Formula, Symmetry, System, Method, Remark, Calculated E_g [eV], measured
half-Heusler LiMgAs, -, -, HSE06, -, 1.94, -
anti-Ruddlesden-Popper Ba₄Sb₂O, -, -, r2SCAN+rVV10, -, 0.91, -
kotoite-type cadmium orthoborate, -, -, HSE06, -, 3.23, -
HgTe, F-43m, -, HSE06, -, 0.00, "band gap = 0.0 eV (zincblende, 298 K, zero-gap, direct)"
IrSb₂, P2₁/c, -, HSE06, -, 0.76, "band gap = 0.98 eV (polycrystal, from high-temperature transport measurements)"
Dion–Jacobson perovskite RbSr₂Nb₃O₁₀, -, -, GW (G0W0 from r2SCAN), -, 3.39, -
AgCdGaTe₃, I-42d, -, G0W0 with spin-orbit coupling, -, 1.12, -
Cs₂Li₂SiO₄, P-1, -, r2SCAN, -, 4.65, -
RbScHBP2O9, P-1, -, r2SCAN, -, 5.55, -
Y(NO₃)₃ (yttrium nitrate), R3, -, HSE06, -, 5.85, -
orthorhombic lithium magnesium nitride, -, -, HSE06, -, 3.49, "LiMgN (alloy, Fm-3m): band gap = 3.2 eV (photoacoustic spectroscopy)"
P₂Cl₄ (diphosphorus tetrachloride), P2₁/c, -, evGW0, -, 4.25, -
In₂AlP₃, I-4m2, -, HSE06, -, 2.10, -
LaFeSi, P4/nmm, no spin, r2SCAN, -, 0.00, -
TmN (thulium nitride), Fm-3m, -, GW (G0W0 from HSE06), 4f levels left out, 1.39, -
CuZn2AlSe4, Pmn21, -, HSE06, -, 2.34, -